Calculated properties

wurtzite mercury(II) telluride, wurtzite-type initial configuration; PBE+D3; cell volume per atom: 35 A^3/atom; vs lab value: HgTe (F-43m): volume 33.70 Å³/atom (diffraction)
ordered Hg0.125Cd0.875S0.75Te0.25 (space group P3m1), under biaxial strain of +1% in the (0001) plane; DFT-PBEsol; cell volume per atom: 27 A^3/atom